MgGa2GeN4 (I-42m) / PET-OMAD-S (machine-learned potential) / V/N: 11.6 Å3/atom
V3InO6 (R3) / GGA-PBEsol / V/N: 10.5 Å3/atom
HgMnSe2 (R3m) / r2SCAN+rVV10 (remark: not the ground state) / V/N: 27.1 Å3/atom
SiSe2 (C222) / SCAN+rVV10 / V/N: 24.9 Å3/atom; vs expt.: SiSe2 (Ibam): volume = 28.28 Å³/atom (diffraction)
Ni2Ge (P-62m) / r2SCAN meta-GGA / V/N: 11.7 Å3/atom
Al2TeSe4 (I4/m), at 1 GPa / r2SCAN meta-GGA / V/N: 25.7 Å3/atom
white tin (Sn), +0.5% uniaxial strain along [100] / GGA-PBEsol / V/N: 26.9 Å3/atom; vs expt.: unstrained Sn (I41/amd): volume = 27.05 Å³/atom (diffraction)
NaSr2InI5Br (P1) / r2SCAN meta-GGA / V/N: 43.9 Å3/atom
WAlS3O (P-1) / AM05 / V/N: 17.3 Å3/atom
KMgTeI (P3m1) / PET-OMAD-S (machine-learned potential) / V/N: 37.2 Å3/atom
SrBi2O6 (P-31m), at 12 GPa / GGA-PBEsol / V/N: 14.0 Å3/atom; vs expt.: SrBi2O6 (P-31m) at ambient pressure: volume = 15.77 Å³/atom (diffraction)
Ti4NiPd (P4/mmm) / r2SCAN meta-GGA / V/N: 15.2 Å3/atom
L21 Cu2ZnAl / PET-OMat-S (machine-learned potential) / V/N: 13.0 Å3/atom
TaNb2VN4 (Pmm2) / HSE06 hybrid DFT / V/N: 10.1 Å3/atom
Ba2MgSi (Amm2) / SevenNet-0 (machine-learned potential) / V/N: 37.6 Å3/atom
TaPd2Zn (P4/mmm) / r2SCAN+rVV10 / V/N: 14.9 Å3/atom